First-principles data

wurtzite ZnTe
functional: PBEsol
density: 5.724 g/cm³
mean distance to the nearest neighbour: 2.628 Å
lattice constant a: 4.282 Å
lattice constant c: 7.050 Å
mean distance from the Te site to its 4 nearest neighbours: 2.630 Å
experiment: a = 4.31, c = 7.09 Å (wurtzite, 298 K); ZnTe (zincblende, F-43m): density = 5.6 g/cm³ (300 K)

Ga₄SbAs₃ [#215], under uniaxial strain of +1.5% in the [110] direction
functional: PBEsol
density: 5.342 g/cm³
mean distance to the nearest neighbour: 2.490 Å
shortest distance from Ga to its first shell of neighbours: 2.476 Å
longest distance from Ga to its first shell of neighbours: 2.598 Å
mean transverse strain: -0.361 %

WSSe [#187]
functional: r2SCAN+D3(BJ)
density: 8.505 g/cm³
mean distance to the nearest neighbour: 2.467 Å
lattice constant a: 3.229 Å
lattice constant c: 12.75 Å
mean distance from the W site to its 6 nearest neighbours: 2.467 Å

PbTiNi₄O₈ [#216]
functional: PBEsol
remark: not the ground state
density: 6.764 g/cm³
mean distance to the nearest neighbour: 1.946 Å
lattice constant a: 8.466 Å
mean distance from the Pb site to its 4 nearest neighbours: 2.106 Å

spinel Zr₃N₄
functional: PBE
density: 5.696 g/cm³
mean distance to the nearest neighbour: 2.140 Å
lattice constant a: 9.161 Å
mean distance from the Zr site to its first shell of neighbours: 2.193 Å
experiment: Zr3N4 (cubic (c-Zr3N4), I-43d): density = 7.15 g/cm³

PdNi7 [C2/m]
functional: PBEsol
density: 9.779 g/cm³
mean distance to the nearest neighbour: 2.450 Å
lattice constant a: 8.645 Å
lattice constant b: 4.999 Å
lattice constant c: 4.315 Å
β of the conventional cell: 109.6 °

TiTaN₂ [#187]
functional: PBE
density: 10.21 g/cm³
mean distance to the nearest neighbour: 2.193 Å

In2GaP2Sb [I4mm]
functional: PBE
density: 5.844 g/cm³
mean distance to the nearest neighbour: 2.653 Å
lattice constant a: 4.054 Å
lattice constant c: 16.71 Å
mean distance from the P site to its 6 nearest neighbours: 2.811 Å

Mg3Sn2O7 [Cmc21]
functional: PBEsol
density: 5.266 g/cm³
mean distance to the nearest neighbour: 2.021 Å
lattice constant a: 18.42 Å
lattice constant b: 5.326 Å
lattice constant c: 5.431 Å
mean distance from the Sn site to its 6 nearest neighbours: 2.075 Å

Hf₂BiNaO₆ [#225]
functional: r2SCAN
density: 8.424 g/cm³
mean distance to the nearest neighbour: 2.205 Å
lattice constant a: 8.143 Å
mean distance from the Hf site to its 6 nearest neighbours: 2.036 Å

LuF₃ [#164], under uniaxial strain of -3.6% in the [0001] direction
functional: PBE
density: 7.183 g/cm³
mean transverse strain: 0.362 %
experiment: unstrained LuF3 (Pnma): density = 8.33 g/cm³

Li₂O [#224]
functional: LDA
density: 1.470 g/cm³
mean distance to the nearest neighbour: 1.763 Å
lattice constant a: 4.072 Å
mean distance from the Li site to its 2 nearest neighbours: 1.763 Å
experiment: Li2O (CaF2 type, Fm-3m): density = 2.013 g/cm³

Nb₄S₇Se [#8]
functional: PBE+D3(BJ)
density: 4.903 g/cm³
mean distance to the nearest neighbour: 2.472 Å
lattice constant a: 24.60 Å
lattice constant b: 3.318 Å
lattice constant c: 5.747 Å
β of the conventional cell: 102.9 °

PbSn₂SeTe₂ [#156]
functional: PBEsol
density: 7.145 g/cm³
mean distance to the nearest neighbour: 3.078 Å
lattice constant a: 4.405 Å
lattice constant c: 10.77 Å
mean distance from the Pb site to its 6 nearest neighbours: 3.137 Å

CuNiGe₂ [#58]
functional: PBEsol
density: 7.793 g/cm³
mean distance to the nearest neighbour: 2.427 Å
lattice constant a: 4.895 Å
lattice constant b: 6.393 Å
lattice constant c: 3.642 Å
mean distance from the Ni site to its 8 nearest neighbours: 2.442 Å

high quartz (SiO₂), P = 6 GPa
functional: PBEsol
density: 2.509 g/cm³
mean distance to the nearest neighbour: 1.602 Å
shortest distance from Si to another atom: 1.602 Å
experiment: SiO2 (α-quartz (high-temperature form), P6222) at ambient pressure: density = 2.52 g/cm³

rock salt LaTe [#225]
functional: PBE
density: 6.493 g/cm³
mean distance to the nearest neighbour: 3.242 Å
lattice constant a: 6.484 Å
mean distance from the Te site to its 6 nearest neighbours: 3.242 Å
experiment: density = 6.68 g/cm³ (cubic, theoretical density), a = 6.445 Å (X-ray diffraction)

Al₃InO₆ [#148], R3̄ ordered phase, 50% dissimilar pairs
functional: PBE
density: 4.933 g/cm³
mean distance to the nearest neighbour: 1.914 Å
lattice constant a: 5.003 Å
lattice constant c: 27.18 Å

IrPt [Pm-3m]
functional: PBEsol
density: 21.64 g/cm³
mean distance to the nearest neighbour: 2.682 Å
lattice constant a: 3.097 Å
mean distance from the Ir site to its 8 nearest neighbours: 2.682 Å

CaSn [Cmcm]
functional: PBEsol
density: 4.490 g/cm³
mean distance to the nearest neighbour: 3.063 Å
lattice constant a: 4.734 Å
lattice constant b: 11.46 Å
lattice constant c: 4.329 Å
mean distance from the Sn site to its 2 nearest neighbours: 2.913 Å
experiment: a = 4.81, b = 11.54, c = 4.35 Å (base-centered orthorhombic Cmcm, single crystal, single-crystal X-ray diffraction, on the paper's own axes)

Ti₃MnLa₂O₁₀ [#119]
functional: PBEsol
density: 5.380 g/cm³
mean distance to the nearest neighbour: 1.975 Å
lattice constant a: 3.823 Å
lattice constant c: 26.88 Å
mean distance from the Mn site to its 4 nearest neighbours: 2.057 Å

Al₂Sc₃N₅ [#166]
functional: PBE
density: 4.170 g/cm³
mean distance to the nearest neighbour: 2.156 Å
lattice constant a: 3.086 Å
lattice constant c: 37.49 Å
mean distance from the Al site to its 6 nearest neighbours: 2.112 Å

CdSe [Fm-3m]
functional: PBE
density: 6.755 g/cm³
mean distance to the nearest neighbour: 2.865 Å
lattice constant a: 5.731 Å
mean distance from the Se site to its 6 nearest neighbours: 2.865 Å
experiment: CdSe (cadmoselite, wurtzite type, P63mc): density = 5.66 g/cm³ (X-ray density)

Ba2TiRuO6 [Fm-3m], started as I4/m
functional: PBE
density: 6.565 g/cm³
mean distance to the nearest neighbour: 2.178 Å
lattice constant a: 8.071 Å
shortest distance from Ru to another atom: 2.028 Å

Ni₆Si₂Ge [#174], P = 10 GPa
functional: PBEsol
density: 8.463 g/cm³
mean distance to the nearest neighbour: 2.307 Å
shortest distance from Ni to its first shell of neighbours: 2.267 Å
change in volume: -4.692 %

AlGaSc₂O₆ [#146]
functional: PBEsol
density: 4.600 g/cm³
mean distance to the nearest neighbour: 1.938 Å
lattice constant a: 5.123 Å
lattice constant c: 13.47 Å
mean distance from the Sc site to its 6 nearest neighbours: 2.118 Å

TaWN2 [Pmm2]
functional: PBEsol
density: 15.74 g/cm³
mean distance to the nearest neighbour: 2.197 Å
lattice constant a: 2.866 Å
lattice constant b: 2.891 Å
lattice constant c: 5.003 Å
mean distance from the Ta site to its 6 nearest neighbours: 2.203 Å

perovskite MgKF₃
functional: r2SCAN
density: 3.169 g/cm³
mean distance to the nearest neighbour: 2.155 Å
lattice constant a: 3.981 Å
mean distance from the Mg site to its 6 nearest neighbours: 1.990 Å
experiment: density = 3.15 g/cm³ (perovskite, single crystal, 293 K, bulk density), a = 3.99 Å (cubic perovskite)

PbRbIClBr [#47]
functional: PBEsol
density: 4.289 g/cm³
mean distance to the nearest neighbour: 3.146 Å
lattice constant a: 5.583 Å
lattice constant b: 5.883 Å
lattice constant c: 6.304 Å
mean distance from the Rb site to its 12 nearest neighbours: 4.193 Å

zinc-blende HfC [F-43m]
functional: PBEsol
density: 10.15 g/cm³
mean distance to the nearest neighbour: 2.163 Å
lattice constant a: 4.995 Å
shortest distance from Hf to another atom: 2.163 Å
experiment: HfC (NaCl type, Fm-3m): density = 12.52 g/cm³ (X-ray)

RhRu [#166]
functional: PBEsol
density: 12.57 g/cm³
mean distance to the nearest neighbour: 2.668 Å
lattice constant a: 2.668 Å
lattice constant c: 13.12 Å
mean distance from the Rh site to its 12 nearest neighbours: 2.671 Å

SnTa₆Ge [#200], (001) in-plane biaxial strain of +1.5%
functional: PBEsol
density: 14.87 g/cm³
mean distance to the nearest neighbour: 2.660 Å
shortest distance from Ge to its first shell of neighbours: 2.884 Å
longest distance from Ge to its first shell of neighbours: 2.932 Å
strain normal to the (001) plane: -1.188 %